First-principles data

We ran DFT-PBE on a two-dimensional (2D) nanosheet of SnPtSe$_4$ and found that its theoretical direct band gap is 1.319 eV.
We ran hybrid DFT (HSE06) on MoSeTe (P$\bar{6}$m2) and found that its theoretical direct band gap is 1.004 eV.
When InGa$_3$O$_6$ (Cm) is calculated with DFT-PBEsol, the theoretical direct band gap is 1.260 eV. In experiments on In0.5Ga1.5O3 (alloy, monoclinic beta-Ga2O3 type (dominant), C2/m), the band gap is 4.55 eV (film).
When Ga5InP2As4 (R3) is calculated with HSE06@PBE, the theoretical direct band gap is 1.205 eV.
We ran HSE06+D3(BJ) on Al7As3PSb3 (P1) and found that its theoretical direct band gap is 2.316 eV.
We ran hybrid DFT (HSE06) on Al₄TeSeS₂ (P3m1) (+1.5% biaxial strain in the (0001) plane) and found that its theoretical direct band gap is 1.965 eV.
When Ca2TiSnO6 (P4/mmm) is calculated with HSEsol, the theoretical direct band gap is 3.983 eV.
When RbPbI$_2$Br (Pmmm) (under 3 GPa pressure) is calculated with revTPSS, the theoretical direct band gap is 2.281 eV.